Computed values

Compound	Symmetry	Case	expt.	Functional	Result
CdI2-type hafnium diselenide	-	-2.4% uniaxial strain along [11-20], other dimensions held	-	HSE06+D3(BJ)	lowest Γ-point phonon frequency excluding acoustic modes (imaginary reported as negative) 110.3 1/cm
ordered In0.2Al0.8N	R-3m	-	-	r²SCAN+rVV10	m_e* 0.54 m₀
Zr6PtZn intermetallic	Pm-3	-	-	DFT (PBEsol)	calculated electronic band gap 0.00 eV
MoAl2 intermetallic	Cmmm	-	-	SevenNet-l3i5 (machine-learned potential)	lowest Γ-point phonon frequency excluding acoustic modes (imaginary reported as negative) 106.6 1/cm
Cs2AsOF5	I4mm	-	-	DFT (r2SCAN)	calculated direct band gap 4.261 eV
magnesium orthostannate	C2/m	-	-	WC	atomic volume 12.8 Å³/atom
LaRuZnB2	I-4m2	-	-	DFT (PBEsol)	atomic volume 14.6 Å³/atom
Ti2Al3	C2/m	-	-	HISS	atomic volume 15.9 Å³/atom
Cr3Sr2As2O2	I-4m2	-3% biaxial strain in the (001) plane, other dimensions held	unstrained Cr3Sr2As2O2 (I4/mmm): ordered moment = 2.19 μB (for Cr, 4 K, neutron powder diffraction)	hybrid DFT (HSE06)	electronic DOS in a window of about ±0.2 eV centered on the Fermi energy 0.269 states/eV per atom; spin polarisation in the vicinity of the Fermi level 29.52 %; highest spin moment of any atom 3.574 μB; strain energy E_s 24.21 meV/atom; average of the two in-plane principal stresses (tension taken as positive) -8.081 GPa
LaAu5	P6/mmm	-	-	DFT (PBEsol)	atomic volume 20.5 Å³/atom
Ti3C2Ga	P63/mmc	-	-	DFT (PBEsol)	elastic stiffness constant C33 313.4 GPa; elastic stiffness constant C44 128.1 GPa; ν_VRH 0.191; longitudinal sound speed in the polycrystalline material 8.113 km s⁻¹; polycrystalline shear wave velocity 5.016 km s⁻¹; Θ_D (elastic) 715.0 K
CrNi4	I4/m	-	-	hybrid DFT (HSE06)	electronic DOS in a window of about ±0.2 eV centered on the Fermi energy 0.645 states/eV per atom; Voigt–Reuss–Hill shear modulus 91.40 GPa; isotropic Young's modulus in the Voigt–Reuss–Hill (VRH) scheme 243.4 GPa; elastic stiffness constant C11 334.4 GPa; elastic stiffness constant C12 161.4 GPa; elastic stiffness constant C13 216.6 GPa